DFT results

Calculations on SrCP2 (R-3m) with PBEsol (remark: without LO-TO splitting) yield a top zone-centre optical mode of 1278 cm^-1. Calculations on Hf2NbC2N (P3m1, no. 156) with PET-OMAD-S (machine-learned potential) (remark: without LO-TO splitting) yield a top zone-centre optical mode of 644 cm^-1. Calculations on Ta2RhAl5 (P4/mmm, no. 123) with PET-OMat-S (machine-learned potential) (remark: without LO-TO splitting) yield a top zone-centre optical mode of 336 cm^-1. Calculations on RbO3Br (R3m, no. 160) with PBEsol (remark: without LO-TO splitting) yield a top zone-centre optical mode of 772 cm^-1. With PBEsol, we obtain for MgGeN2 (P3m1, no. 156) (remark: without LO-TO splitting) a top zone-centre optical mode of 817 cm^-1. With PET-OMAD-S (machine-learned potential), we obtain for Ta2VN3 (P-6m2, no. 187) (remark: without LO-TO splitting) a top zone-centre optical mode of 625 cm^-1. With PBEsol, we obtain for InAl3Sb4 (R3m, no. 160) (remark: without LO-TO splitting) a top zone-centre optical mode of 321 cm^-1. Calculations on rock salt HfN (+1% biaxial strain in the (001) plane) with PBEsol (remark: without LO-TO splitting) yield a top zone-centre optical mode of 513 cm^-1. With SevenNet-l3i5 (machine-learned potential), we obtain for TiWCo6 (P-6m2, no. 187) (remark: without LO-TO splitting) a top zone-centre optical mode of 275 cm^-1. Calculations on K2PtC2 (P-3m1, no. 164) with PBEsol (remark: without LO-TO splitting) yield a top zone-centre optical mode of 1795 cm^-1. Experimentally, it has a highest zone-centre phonon of 1840 cm⁻¹ (powder, Raman). With r2SCAN, we obtain for TiWRuAl (F-43m, no. 216) (remark: without LO-TO splitting) a top zone-centre optical mode of 327 cm^-1. Calculations on AgAl3 (Pm-3m, no. 221) with PET-OMAD-S (machine-learned potential) (remark: without LO-TO splitting) yield a top zone-centre optical mode of 274 cm^-1.